At the DFT-PBEsol level, YSc$_{4}$In$_{2}$N$_{7}$ (space group C2/m) (remark: doubtful) shows an ε(0) of 48.5.
At the DFT-PBEsol level, Zn$_{2}$HfO$_{4}$ (space group Pbam) shows an ε(0) of 26.0.
According to DFT-PBEsol, MgHgTe$_{2}$ (space group Pmn2$_{1}$) (remark: doubtful) has an ε(0) of 15.3.
At the DFT-PBEsol level, BeZn3TeS3 (space group R3m) shows an ε(0) of 9.7.
According to DFT-PBEsol, KMgSbBr$_{5}$Cl (space group P1) has an ε(0) of 9.2.
According to DFT-PBEsol, Ga$_{8}$P$_{6}$AsSb (space group Amm2) (remark: doubtful) has an ε(0) of 13.9.
According to DFT-PBEsol, MgZn$_{2}$SnSe$_{4}$ (space group I$\bar{4}$2m) has an ε(0) of 12.1.
At the DFT-PBEsol level, Sc$_{3}$GaAl$_{2}$N$_{6}$ (space group Cm) shows an ε(0) of 14.2.
At the DFT-PBEsol level, Cs$_{2}$CaZn$_{2}$SeS$_{3}$ (space group Cm) shows an ε(0) of 10.2.
At the DFT-PBEsol level, Mg$_{5}$Se$_{4}$Te (space group I$\bar{4}$m2) shows an ε(0) of 7.4.
At the DFT-PBEsol level, BaAl$_{4}$O$_{7}$ (space group Pmn2$_{1}$) shows an ε(0) of 11.3.
According to DFT-PBEsol, SrPb$_{2}$Te$_{3}$ (space group P$\bar{3}$m1) (remark: doubtful) has an ε(0) of 45.3.
At the r2SCAN+D3(BJ)-ATM level, MgZn$_{6}$O$_{7}$ (space group R3m) shows an ε(0) of 8.4.
At the DFT-PBEsol level, scheelite-type YAsO$_{4}$ shows an ε(0) of 13.3.
According to DFT-PBEsol, Cs3K2LiBi2 (space group R-3m) (remark: doubtful) has an ε(0) of 15.8.
According to DFT-PBEsol, rock-salt NaCl has an ε(0) of 6.0. When it is measured, the static permittivity is 5.9.
According to DFT-PBEsol, BaSrTiSnO$_{6}$ (space group F$\bar{4}$3m) has an ε(0) of 41.6.
According to DFT-PBEsol, Sr$_{4}$PoS$_{3}$ (space group Pm$\bar{3}$m) has an ε(0) of 16.2.
At the DFT-PBEsol level, Ba$_{3}$La$_{3}$As$_{2}$PSe$_{3}$ (space group Cm) (remark: doubtful) shows an ε(0) of 24.2.
At the DFT-PBEsol level, NaH$_{3}$Si$_{2}$O$_{6}$ (space group Fdd2) shows an ε(0) of 5.4.
At the DFT-PBEsol level, Sn$_{2}$SiGeO$_{8}$ (space group C2) shows an ε(0) of 6.1.
At the DFT-PBEsol level, Ca2BiSbO6 (space group R-3) shows an ε(0) of 22.7.
At the DFT-PBEsol level, IrSbP (space group P2$_{1}$/c) (remark: doubtful) shows an ε(0) of 27.1.
At the DFT-PBEsol level, NaLiPb2S3 (space group Cm) (remark: doubtful) shows an ε(0) of 42.8.